HSEsol predicts that Ti2CuGe (space group P4/mmm) has a mean atomic volume of 14.3 Å³ per atom.

PET-OMat-S (machine-learned potential) predicts that Ga2B4As3Sb3 (space group P3m1) (+1% (0001) biaxial strain) has a lowest optical phonon frequency at Γ (imaginary shown as negative) of 44.79 cm⁻¹.

PET-MAD-S 1.6 (machine-learned potential) predicts that SrBi2O6 (space group P-31m) (+3% (10-10) biaxial strain) (remark: without LO-TO splitting) has a highest phonon wavenumber at q = 0 (without LO–TO splitting) of 553 cm⁻¹.

HSE06 predicts that Mg2OsRuO8 (space group P2) has a magnetic moment per atom of 0.17 μB per atom.

LDA gives In3Ga (space group I4/mmm) (remark: doubtful) a ⟨vF⟩ of 13.95 10⁵ m/s.

r²SCAN predicts that Ta2Mo2CN (space group P-3m1) has a formation energy of -0.43 eV per atom.

HSE06 gives BaPdO3 (space group R-3) (using the CaPdO3 cell parameters) a calculated minimum direct energy gap of 2.534 eV.

PET-MAD-S 1.6 (machine-learned potential) predicts that MoPd2 (space group Immm) (remark: without LO-TO splitting) has a highest phonon wavenumber at q = 0 (without LO–TO splitting) of 222 cm⁻¹.

HSE06 gives Hf2W2CN2 (space group Imm2) a mean atomic volume of 12.1 Å³ per atom.

r2SCAN-L gives B2 CoHf (space group Pm-3m) a mean atomic volume of 15.9 Å³ per atom. In the lab, CoHf (Pm-3m) shows a volume of 15.84 Å³/atom (diffraction).

LDA predicts that Ca3Ag (space group Pm-3m) has a formation energy of -0.04 eV per atom.

rSCAN gives HfNbV2C4 (space group P2/m) a DOS within ~0.2 eV of EF of 0.452 states/eV per atom.

MACE-MPA-0 (machine-learned potential) gives Mg3RhGa2 (space group Immm) (uniaxial [100] strain of -1%) (remark: doubtful: it relaxed to a cell whose proportions differ from the given one's by over 8%) a lowest optical phonon frequency at Γ (imaginary shown as negative) of 68.43 cm⁻¹.

r²SCAN gives Zn4SeS2Te (space group I-4) (-1% (100) biaxial strain) a total (electronic + ionic) dielectric constant of 9.5.

r2SCAN+rVV10 gives Cu2CoIrS4 (space group Pm) a formation energy of -0.43 eV per atom.

SevenNet-l3i5 (machine-learned potential) predicts that Ga7P6Sb (space group R3m) has an isotropic shear modulus μ (Hill approximation) of 34.46 GPa, an E_VRH of 88.34 GPa, an elastic constant C11 of 119.9 GPa, an elastic constant C12 of 45.75 GPa, an elastic constant C13 of 38.01 GPa and an elastic constant C33 of 123.6 GPa.